Computed values

half-Heusler HfIrSb by HSE06 => electronic part of the relative permittivity (ε$_{el}$) 13.3, real part of the refractive index 3.65, optical anisotropy Δn 0.000, reflectance R (hν < E$_{g}$) 0.325, optical polarizability 12.0 Å³ per formula unit
NbIrSn [F$\bar{4}$3m, no. 216] by r2SCAN => electronic part of the relative permittivity (ε$_{el}$) 19.6, lattice contribution to the permittivity ε$_{latt}$ 10.2, real part of the refractive index 4.43, optical anisotropy Δn 0.000, reflectance R (hν < E$_{g}$) 0.399, optical polarizability 12.3 Å³ per formula unit
LiAl(CN$_{2}$)$_{2}$ [Pbcn, no. 60] by HSE06 => electronic part of the relative permittivity (ε$_{el}$) 3.45, real part of the refractive index 1.86, optical anisotropy Δn 0.529, reflectance R (hν < E$_{g}$) 0.090, optical polarizability 8.48 Å³ per formula unit
YAlO3 [R-3c] by HSE06 => electronic part of the relative permittivity (ε$_{el}$) 3.81, real part of the refractive index 1.95, optical anisotropy Δn 0.040, reflectance R (hν < E$_{g}$) 0.104, optical polarizability 5.82 Å³ per formula unit; vs measured: YAlO3 (Pnma): refractive index = 1.938 (at 589 nm), size of the birefringence = 0.017 (single crystal, at 589 nm); YAlO3 (orthorhombic distorted perovskite (Pbnm), Pnma): electronic permittivity = 3.625 (single crystal, along b, 300 K, spectroscopic ellipsometry)
Y6CoBr10 [P-1] by r2SCAN+rVV10 and HSE06 => electronic part of the relative permittivity (ε$_{el}$) 5.13, lattice contribution to the permittivity ε$_{latt}$ 3.29, real part of the refractive index 2.27, optical anisotropy Δn 0.191, reflectance R (hν < E$_{g}$) 0.150, optical polarizability 70.9 Å³ per formula unit
CaMnIn$_{4}$S$_{8}$ [R3m, no. 160] by HSE06 => electronic part of the relative permittivity (ε$_{el}$) 6.03, real part of the refractive index 2.46, optical anisotropy Δn 0.049, reflectance R (hν < E$_{g}$) 0.177, optical polarizability 49.4 Å³ per formula unit
La2MgFeO6 [C2/m] by HSE06 => electronic part of the relative permittivity (ε$_{el}$) 5.13, real part of the refractive index 2.26, optical anisotropy Δn 0.222, reflectance R (hν < E$_{g}$) 0.150, optical polarizability 16.5 Å³ per formula unit
HfO$_{2}$ [Pbcn, no. 60] by HSE06 => electronic part of the relative permittivity (ε$_{el}$) 4.12, real part of the refractive index 2.03, optical anisotropy Δn 0.065, reflectance R (hν < E$_{g}$) 0.116, optical polarizability 4.48 Å³ per formula unit; vs measured: HfO2 (phase not stated): electronic permittivity = 4 (refractive index squared), refractive index = 1.95 (infrared)
α-Li$_{2}$MnSnS$_{4}$ by r2SCAN and HSE06 => electronic part of the relative permittivity (ε$_{el}$) 4.40, lattice contribution to the permittivity ε$_{latt}$ 2.58, real part of the refractive index 2.10, optical anisotropy Δn 0.052, reflectance R (hν < E$_{g}$) 0.126, optical polarizability 22.4 Å³ per formula unit
MgCd2O3 [Cmc21] by r2SCAN => electronic part of the relative permittivity (ε$_{el}$) 4.28, lattice contribution to the permittivity ε$_{latt}$ 4.40, real part of the refractive index 2.07, optical anisotropy Δn 0.020, reflectance R (hν < E$_{g}$) 0.121, optical polarizability 10.9 Å³ per formula unit
YInS$_{3}$ [Ama2, no. 40] by r2SCAN and r2SCAN+rVV10 => electronic part of the relative permittivity (ε$_{el}$) 5.07, lattice contribution to the permittivity ε$_{latt}$ 4.58, real part of the refractive index 2.25, optical anisotropy Δn 0.291, reflectance R (hν < E$_{g}$) 0.148, optical polarizability 18.7 Å³ per formula unit
PbSO$_{4}$ [Pnma, no. 62] by HSE06 => electronic part of the relative permittivity (ε$_{el}$) 3.20, real part of the refractive index 1.79, optical anisotropy Δn 0.029, reflectance R (hν < E$_{g}$) 0.080, optical polarizability 8.84 Å³ per formula unit; vs measured: refractive index = 1.89 (anglesite, at 589 nm), size of the birefringence = 0.017 (anglesite, single crystal, at 589 nm, natural gem crystal)
GdWO$_{4}$Cl [C2/m, no. 12] by r2SCAN and HSE06 => electronic part of the relative permittivity (ε$_{el}$) 3.26, lattice contribution to the permittivity ε$_{latt}$ 5.34, real part of the refractive index 1.81, optical anisotropy Δn 0.098, reflectance R (hν < E$_{g}$) 0.082, optical polarizability 12.9 Å³ per formula unit
Mn3Cr3O8 [C2/m] by HSE06 => electronic part of the relative permittivity (ε$_{el}$) 4.65, real part of the refractive index 2.16, optical anisotropy Δn 0.089, reflectance R (hν < E$_{g}$) 0.134, optical polarizability 19.9 Å³ per formula unit
Bi$_{14}$O$_{16}$(SeO$_{4}$)$_{5}$ [C2, no. 5] by HSE06 => electronic part of the relative permittivity (ε$_{el}$) 4.62, real part of the refractive index 2.15, optical anisotropy Δn 0.084, reflectance R (hν < E$_{g}$) 0.133, optical polarizability 107 Å³ per formula unit
Hg$_{2}$O(NO$_{3}$) [P2$_{1}$/c, no. 14] by HSE06 => electronic part of the relative permittivity (ε$_{el}$) 3.99, real part of the refractive index 2.00, optical anisotropy Δn 0.372, reflectance R (hν < E$_{g}$) 0.111, optical polarizability 12.2 Å³ per formula unit